How well do first-principles methods describe Li3CeBi2 (P-3m1)?

### Lattice constant a
| source | value | notes |
|---|---|---|
| measured | 4.679 Å | single crystal, single-crystal X-ray diffraction |
| DFT-PBEsol | 4.652 Å | calculated |

### Lattice constant c
| source | value | notes |
|---|---|---|
| measured | 7.478 Å | single crystal, single-crystal X-ray diffraction |
| DFT-PBEsol | 7.369 Å | calculated |

### Volume
| source | value | notes |
|---|---|---|
| measured | 23.63 Å³/atom | 200 K, diffraction |
| r2SCAN+rVV10 | 23.84 Å³/atom | calculated |
| DFT (r2SCAN) | 24.2 Å³/atom | calculated |
| PET-OMat-S (machine-learned potential) | 24.2 Å³/atom | calculated |
| DFT (LDA) | 22.04 Å³/atom | calculated |
| HISS | 23.98 Å³/atom | calculated |
| DFT-PBEsol | 23.02 Å³/atom | calculated |
| hybrid DFT (HSE06) | 23.85 Å³/atom | calculated |
| MACE-MPA-0 (machine-learned potential) | 23.86 Å³/atom | calculated |